First-principles data

With DFT-HSE06, we obtain for hexagonal AlCuCa in P-6m2 a calculated band-gap energy of 0.0 eV.
Calculations on rhombohedral B7P2Bi3Sb2 in R3m (under 2.5 GPa pressure) with TASK yield a calculated band-gap energy of 0.3 eV.
Calculations on KIrS2 in R3m with DFT-PBEsol yield an effective mass of electrons of 0.42 mₑ.
Calculations on tetragonal double perovskite WZnSr2O6 with DFT (LDA) yield a V/N of 12 Å3/atom. When WZnSr2O6 (Fm-3m) is measured, the volume is 12.59 Å³/atom (diffraction).
With vdW-DF2, we obtain for tetragonal TaP in I41md (-1.2% [001] uniaxial strain) a V/N of 17 Å3/atom.
With r2SCAN+rVV10, we obtain for TiSnPtSe6 in P312 (at 3 GPa) a lowest ω_opt(Γ) (< 0 if imaginary) of -77.50 cm⁻¹.
Calculations on SrCdSn in P63mc with MACE-MPA-0 (machine-learned potential) yield a lowest ω_opt(Γ) (< 0 if imaginary) of 70.74 cm⁻¹.
Calculations on η-AuSn4 in Ccce (+1.6% biaxial strain in the (001) plane) with TM yield a V/N of 25 Å3/atom. When unstrained AuSn4 (Aea2) is measured, the volume is 24.84 Å³/atom (diffraction).
Calculations on beta-WO3 in Pbcn (under 6 GPa pressure) with DFT-PBEsol yield a V/N of 12 Å3/atom. When WO3 (P21/c) at ambient pressure is measured, the volume is 13.22 Å³/atom (diffraction).
With r2SCAN+SOC, we obtain for tetragonal La2P in I41/amd a density of electronic states g(E) within roughly 0.2 eV on either side of the Fermi level of 1.188 states/eV per atom.
With DFT-r2SCAN, we obtain for orthorhombic InCsSe in Cmcm a ΔEf of -1.0 eV atom⁻¹.
With DFT-r2SCAN, we obtain for 3R-InAgO2 (-3% strain along the [11-20] axis, no transverse cell relaxation) a lowest ω_opt(Γ) (< 0 if imaginary) of 77.88 cm⁻¹.
Calculations on monoclinic SrS4 in P2/m with MACE-MPA-0 (machine-learned potential) (remark: doubtful) yield a ΔEf of -0.7 eV atom⁻¹.
Calculations on tetragonal ordered Sc0.75In0.25N in I4/mmm with DFT-PBEsol yield a V/N of 12 Å3/atom.
Calculations on trigonal BiSnIn2Co in P3m1 with PET-OMat-S (machine-learned potential) yield a GH of 10.75 GPa, a polycrystalline Young's modulus (Hill) of 29.82 GPa, an elastic stiffness c11 of 56.06 GPa, an elastic stiffness c12 of 34.86 GPa, an elastic stiffness c13 of 40.50 GPa and an elastic stiffness c33 of 50.00 GPa.
Calculations on orthorhombic PtPdW in Cmcm (+2.4% (100) biaxial strain) with DFT-PBEsol (remark: without LO-TO splitting) yield a top zone-centre optical mode of 211 cm⁻¹.
Calculations on WRu2Ir in Cmcm with MACE-MPA-0 (machine-learned potential) yield a bulk modulus K of 387 GPa.
Calculations on cubic Fe3Mn in Pm-3n with LAK yield a calculated band-gap energy of 0.0 eV.
With optPBE-vdW, we obtain for ScIrNiIn in F-43m a ΔEf of -0.5 eV atom⁻¹.
With DFT-r2SCAN, we obtain for cubic AlNiGe in F-43m a V/N of 15 Å3/atom.
With DFT-r2SCAN, we obtain for tetragonal TbSH in P4/nmm a ΔEf of -1.7 eV atom⁻¹.
With DFT (LDA), we obtain for CrCu5 in Cmmm (remark: not the ground state; doubtful: it includes the strain energy of another functional's geometry) a ΔEf of 0.3 eV atom⁻¹.
Calculations on Cd3Sn2ZnO6 in C2 with DFT-PBEsol yield a ΔEf of -1.1 eV atom⁻¹.
With DFT-HSE06, we obtain for tetragonal MoZr in P4/nmm a calculated band-gap energy of 0.0 eV.